Computed values

MoPt₃Se₆Te₂ in Pmm2 (at the lattice parameters of W₃MoSe₆Te₂) was studied in rev-vdW-DF2, where its calculated band gap equals 0.00 eV.
GeBi2Se2Te2 in R-3m (at 4 GPa) was studied in DFT (PBEsol), where its density of states within about 0.2 eV of the Fermi level equals 0.403 states/eV per atom.
Hf₂CSe in P6₃/mmc was studied in DFT (PBEsol) (remark: without LO-TO splitting), where its top optical phonon equals 600 cm⁻¹.
Hg3ZnSTe3 in R3m was studied in DFT (PBEsol), where its bulk modulus equals 45 GPa.
Within BEEF-vdW, CeP₅ in P2₁/m is found to have a net moment of 0.17 μB per atom.
Within DFT (PBEsol), Ag2InF5 in Cmcm (+0.5% biaxial strain in the (010) plane) is found to have a hole mass (harmonic mean over directions) of 3.179 m_e.
Within revTPSS, Cd₃In₄ in R3̄m (under 4.5 GPa) (remark: doubtful) is found to have a density of states within about 0.2 eV of the Fermi level of 0.399 states/eV per atom.
Zn₄BeTe₅ in I4̄ (at the lattice parameters of BeCd₄Te₅) was studied in DD-PBE0, where its calculated band gap equals 1.59 eV.
W4Ta3Mo9 in Pm-3m (+2.4% biaxial strain in the (110) plane) was studied in DFT (PBEsol), where its volume equals 16.2 Å³ per atom.
Ni₃Co in P6̄m2 ((0001)-plane biaxial strain: +0.5%) was studied in DFT (r2SCAN), where its net moment equals 1.03 μB per atom. Experimentally, unstrained Ni3Co (alloy, Fm-3m) has a saturation moment per atom of 0.9625 μB (magnetic induction).
Within GLLB-SC, diindium trisulfide (In₂S₃) in R3̄c (+0.5% axial strain in the [112̄0] direction) is found to have a calculated band gap of 1.57 eV. As measured, unstrained In2S3 (I41/amd) has a band gap of 2.1 eV.
Within DFT (PBEsol), FeLiCs₂Cl₆ in Fm3̄m (remark: not the ground state) is found to have a net moment of 0.50 μB per atom.